r2SCAN+rVV10 predicts that a neutral Fe vacancy (next to 2 Co, 6 Ni and 4 Pt) in Fe2Co2PtNi3 in Pmm2 (32-atom cell) has an electronic density of states near the Fermi level (within about 0.4 eV) of 0.684 states/eV per atom, a spin polarisation near the Fermi level of -60.23 %, a M_tot per cell of 45.55 Bohr magnetons and a largest local spin magnetic moment μ_spin of 3.243 Bohr magnetons. DFT-PBEsol gives a substitutional Al impurity at the Zn site in ZnAu2Pt in P4mm, tetragonal (sublattice concentration 1/8) an energy of substitution of -1.00 eV. TASK gives the (11-20) ordered Ca2AgIn0.5Ga0.5 surface in R-3m, rhombohedral (13.0 Å thick) a theoretical energy band gap of 0.00 eV. DFT-PBEsol predicts that a substitutional Cu impurity at the Ta site in alpha-Ta2C (sublattice concentration 1/18) has an electronic density of states near the Fermi level (within about 0.4 eV) of 0.337 states/eV per atom. DFT-HSE06 predicts that MoNiO4 in Cmcm, orthorhombic has a ΔHf of -1.82 eV atom⁻¹. In experiments on MoNiO4 (C2/m), the formation enthalpy is -251.3 kcal/mol (298 K). DFT-r2SCAN gives a substitutional Ga impurity at the Zn site (site 2 of 2) in Zn6Au6Ca in C2/m, monoclinic (sublattice concentration 1/12) a cell parameter a of 10.41 angstrom, a length of lattice vector b of 9.319 angstrom, a unit-cell edge length c of 5.208 angstrom, a mean dopant–neighbour distance over the 10 closest atoms of 2.707 angstrom and a relative change in volume per atom of 0.484 %. PET-MAD-S 1.6 (machine-learned potential) predicts that the (1 0 0) ScTe4 surface in P4/mcc, tetragonal (12.6 Å thick) has a γ_surf of 0.17 J m⁻². DFT-HSE06 gives the (010) surface of Ta3Nb2VC6 in C2/m (14.0 Å film) a theoretical energy band gap of 0.00 eV. DFT (LDA) gives Cd4Mg2S2TeSe3 in C2, monoclinic a theoretical energy band gap of 0.00 eV. r2SCAN+SOC predicts that the (1 1 0) Ir2HfMg surface in P4/mmm, tetragonal (9.1 Å thick) (remark: doubtful: it includes the strain energy of another functional's geometry) has a γ_surf of 2.15 J m⁻². r2SCANh gives Nb substituting for Se in MgSeO4 in I-4 (1 in 8) a theoretical maximum bandgap in the neighbourhood of the Fermi energy of 4.860 eV, a theoretical highest occupied to lowest unoccupied eigenvalue gap of 0.000 eV, a M_tot per cell of 1 Bohr magnetons and a largest local spin magnetic moment μ_spin of 0.249 Bohr magnetons. sX-LDA predicts that PdPt2Ca4 in R-3m, rhombohedral has a theoretical energy band gap of 0.00 eV. DFT-r2SCAN predicts that the (110) surface of PtGaGe in F-43m (4.2 Å film) has an average nearest-neighbor distance of 2.508 angstrom, a film thickness t from the outermost nuclear positions of 2.066 angstrom and a shortest interatomic distance d_min of 2.508 angstrom. DFT-r2SCAN predicts that antiperovskite Co4N has an electronic density of states near the Fermi level (within about 0.4 eV) of 0.869 states/eV per atom, a spin polarisation near the Fermi level of -78.48 % and a largest local spin magnetic moment μ_spin of 2.099 Bohr magnetons. Measurements on Co4N (Pm-3m) find an ordered moment of 1.75 μB (film, for Co, 17 K, polarised neutron reflectivity at 0.5 T). DFT (LDA) gives Sb4Te3SeBr4 in P3m1 a me* of 0.25 m0. DFT-HSE06 gives As substituting for S in RbAuZnS2 in C2/m (1 in 12) (remark: doubtful: it includes the strain energy of another functional's geometry) an energy of substitution of 2.52 eV. DFT-PBEsol gives a neutral Ag antisite on the Pd site (next to 4 Ag and 8 Pd) in AgNiPd6 in P4/mmm, tetragonal (32 atoms per supercell) an electronic density of states near the Fermi level (within about 0.4 eV) of 1.301 states/eV per atom, a spin polarisation near the Fermi level of -29.50 %, a M_tot per cell of 6.987 Bohr magnetons and a largest local spin magnetic moment μ_spin of 0.852 Bohr magnetons. DFT (LDA) gives the (11-20) In2O3 surface in R-3, rhombohedral (11.1 Å thick) an IP of 6.97 eV. Experiment gives In2O3 (Ia-3) an ionisation energy of 8.15 eV. PBEsol+DMFT gives a substitutional Fe impurity at the Hf site in Hf2S in P6_3/mmc, hexagonal (sublattice concentration 1/16) a largest paramagnetic-state d-shell local moment at long times of 2.703 Bohr magnetons and a largest instantaneous d-shell moment m_inst of 2.856 Bohr magnetons. DFT-PBEsol gives Zn2Be2MgS5 in R3m, rhombohedral (remark: doubtful) a me* of 0.43 m0. DFT-PBEsol gives the (10-10) SnCo3Ta2 surface in P6_3/mmc, hexagonal (4.3 Å thick) an electronic density of states near the Fermi level (within about 0.2 eV) of 1.242 states/eV per atom. DFT-HSE06 gives Ni substituting for Ir in IrRh7 in Fm-3m (1 in 4) an electronic density of states near the Fermi level (within about 0.4 eV) of 0.893 states/eV per atom. vdW-DF-cx gives a neutral Te-on-Ca antisite (site 2 of 2) in Ca3Sb2S4Te2 in C2/m (33-atom cell, from the pure elements) (remark: doubtful: it includes the strain energy of another functional's geometry) a defect formation energy of 5.89 eV. MACE-MPA-0 (machine-learned potential) predicts that a substitutional N impurity at the O site (next to 2 Al and 1 Ru) in AlRuO4 in P2_1/c, monoclinic (sublattice concentration 1/24) has an energy of substitution of 3.94 eV.